First-principles data

| Formula | Symmetry | Theory | Remark | Bulk modulus [GPa] | observed |
|---|---|---|---|---|---|
| monoclinic WHfO4 | No. 7 | SevenNet-l3i5 (machine-learned potential) | - | 213 | - |
| tetragonal BiAgK2Sb2 | No. 115 | PET-MAD-S 1.6 (machine-learned potential) | doubtful: it relaxed to a cell whose proportions differ from the given one's by over 8% | 21 | - |
| monoclinic Hf2Ta3C5 | No. 12 | SevenNet-0 (machine-learned potential) | - | 303 | - |
| trigonal H2NiO2 | No. 156 | r²SCAN+rVV10 | not the ground state | 62 | H2NiO2 (P-3m1): bulk modulus = 88 GPa |
| Zn2NCl | P3m1 | DFT-LDA | - | 68 | - |
| orthorhombic IrHfSi2 | No. 51 | PET-OMat-S (machine-learned potential) | - | 154 | - |
| trigonal TiZrRuN3 | No. 156 | PET-OMat-S (machine-learned potential) | - | 251 | - |
| trigonal ordered ZnCl1.5Br0.5 | No. 156 | PBE+D3(BJ) | - | 25 | - |
| monoclinic Ti2WNbO8 | No. 10 | PET-OMAD-S (machine-learned potential) | - | 231 | - |
| tetragonal NiBe12 | No. 139 | r2SCAN meta-GGA | - | 126 | - |
| Nb3W3Al2 | R32 | PET-OMAD-S (machine-learned potential) | - | 191 | - |
| body-centered cubic tantalum | - | LAK | - | 195 | bulk modulus = 191.6 GPa (single crystal, resonant ultrasound spectroscopy) |
| face-centered cubic gold | - | MACE-MPA-0 (machine-learned potential) | - | 135 | bulk modulus = 180 GPa (fcc) |
| trigonal SnZr2Hf2S10 | No. 164 | PET-OMAD-S+D3(BJ) (machine-learned potential) | - | 48 | - |
| trigonal ordered Hg0.25Zn0.75S0.5Te0.5 | No. 156 | Stillinger-Weber (force field) | - | 80 | - |
| MgHgSeTe | R3m | MACE-MPA-0 (machine-learned potential) | - | 37 | - |